First-principles data

Q: What does MACE-MPA-0 (machine-learned potential) give for wurtzite SiGe (P63mc)?
A: The cell volume per atom is 21.9 Å³/atom.

Q: What does DFT (LDA) give for CdMg2O4Zn (#123)?
A: The cell volume per atom is 10.3 Å³/atom.

Task: estimate the DFT-PBEsol result for CoNiB (Ima2) (-1.6% biaxial strain in the (001) plane).
Answer: cell volume per atom 8.2 Å³/atom

Task: estimate the PBE+D3(BJ) result for AlLiO2 (#160) (pressure: 4.5 GPa).
Answer: cell volume per atom 8.5 Å³/atom
Experimentally, AlLiO2 (P41212) at ambient pressure has a volume of 10.52 Å³/atom (diffraction).

Task: estimate the MACE-MPA-0+D3(BJ) (machine-learned potential) result for AlGaIn2S6 (#187) (pressure: 1 GPa).
Answer: cell volume per atom 20.4 Å³/atom

Q: What does PET-OMat-S (machine-learned potential) give for Ba2O6PbTi (#123) (pressure: 8 GPa)?
A: The cell volume per atom is 14.0 Å³/atom.

Task: estimate the DFT-r2SCAN result for C2NbW (#123).
Answer: cell volume per atom 10.9 Å³/atom

Task: estimate the DFT-PBE result for CaSSe (#9).
Answer: cell volume per atom 24.5 Å³/atom